{"compound": "CrB-type yttrium monosilicide", "system": "-4.5% [010] uniaxial strain", "method": "r2SCAN", "remark": "without LO-TO splitting", "highest zone-center phonon frequency [cm-1]": 368}
{"compound": "CaMgO2Rh2", "space_group": "Fmmm", "method": "LDA", "remark": "doubtful: it includes the strain energy of another functional's geometry", "formation energy [eV/atom]": -1.3}
{"compound": "Ga4MgV2", "space_group": "I4/mmm", "method": "r2SCAN+rVV10", "density of states within about 0.2 eV of the Fermi level [states/eV per atom]": 0.429}
{"compound": "MgMn3STe3", "space_group": "C2", "method": "PBEsol", "shear modulus (Hill average) [GPa]": 10.89, "Young's modulus (Hill average) [GPa]": 29.84, "largest spin moment on one atom [μB]": 4.042, "Poisson's ratio (Hill average)": 0.370, "longitudinal speed of sound in a polycrystal [km/s]": 3.353, "transverse speed of sound in a polycrystal [km/s]": 1.523}
{"compound": "CdCo2P2", "space_group": "I4/mmm", "method": "HSE06", "remark": "without LO-TO splitting", "highest zone-center phonon frequency [cm-1]": 519}
{"compound": "Mn8B3C", "space_group": "P422", "method": "r2SCAN", "volume [Å³/atom]": 8}
{"compound": "H6IrPbRb", "space_group": "P3m1", "method": "LDA", "remark": "without LO-TO splitting", "highest zone-center phonon frequency [cm-1]": 2043}
{"compound": "pyrite-type GeN2", "space_group": "Pa-3", "system": "biaxially strained by +1.5% in the (001) plane, cell otherwise fixed", "method": "PBEsol", "energy relative to the unstrained cell [meV/atom]": 7.333, "mean in-plane stress, positive in tension [GPa]": 8.744}
{"compound": "ZrSi2Ge", "space_group": "I4/mmm", "method": "r2SCAN", "resistivity times mean free path, ρλ (in the basal plane) [10⁻¹⁶ Ω m²]": 8.647, "resistivity times mean free path, ρλ (along c) [10⁻¹⁶ Ω m²]": 9.792}
{"compound": "As2Co4GeSiY2", "space_group": "Amm2", "method": "r2SCAN+rVV10", "volume [Å³/atom]": 15}
{"compound": "MgSc2GeO6", "space_group": "R3", "method": "r2SCAN+D3(BJ)-ATM", "mean electron effective mass [m_e]": 0.97}
{"compound": "HfPt3S8", "space_group": "P-3m1", "method": "rVV10", "mean electron effective mass [m_e]": 0.60}
{"compound": "NbNi4", "space_group": "I4/m", "method": "HSE06", "remark": "without LO-TO splitting", "highest zone-center phonon frequency [cm-1]": 240}
{"compound": "LaHgSi", "space_group": "I41md", "method": "PBEsol", "formation energy [eV/atom]": -0.6}
{"compound": "MgO4Zn3", "space_group": "I-42m", "system": "uniaxial ε_[100] = +1%, ε⊥ = 0", "method": "r2SCAN", "calculated smallest direct gap [eV]": 1.807, "observed": "Mg0.25Zn0.75O (alloy, wurtzite, P63mc): band gap = 3.8 eV (film, 300 K, optical absorption)"}
{"compound": "CGe3Hf3Sn", "space_group": "P3m1", "method": "WC", "density of states within about 0.2 eV of the Fermi level [states/eV per atom]": 0.204}
{"compound": "Al5As6BiIn2", "space_group": "R3m", "method": "TASK", "density of states within about 0.4 eV of the Fermi level [states/eV per atom]": 0.069}
{"compound": "AsCs4Na2P", "space_group": "P-6m2", "method": "HSE06", "remark": "doubtful: it relaxed to a cell whose proportions differ from the given one's by over 8%; without LO-TO splitting", "highest zone-center phonon frequency [cm-1]": 168}
{"compound": "Ba2Bi2Ca", "space_group": "P-3m1", "method": "MN12-L", "remark": "doubtful: the gap is so narrow that the bands may be inverted", "mean electron effective mass [m_e]": 0.12}
{"compound": "GeSi3", "space_group": "P-4m2", "system": "at 1 GPa", "method": "LDA", "volume [Å³/atom]": 20}
{"compound": "Ag3Na3Sb2", "space_group": "R-3m", "system": "+2% [0001] uniaxial strain", "method": "r2SCAN", "lowest optical phonon at the zone centre (negative if imaginary) [cm⁻¹]": 41.27}
{"compound": "Ag3Al5", "space_group": "P-6m2", "method": "PET-OMat-S (machine-learned potential)", "bulk modulus [GPa]": 83}
{"compound": "zinc-blende BP", "space_group": "F-43m", "system": "+3% shear strain between [001] and [110]", "method": "HSE06", "calculated band gap [eV]": 1.8, "observed": "unstrained BP (F-43m): band gap = 2.0 eV (298 K)"}
{"compound": "F6NbZn", "space_group": "P312", "system": "P = 15 GPa", "method": "SevenNet-l3i5 (machine-learned potential)", "volume [Å³/atom]": 11}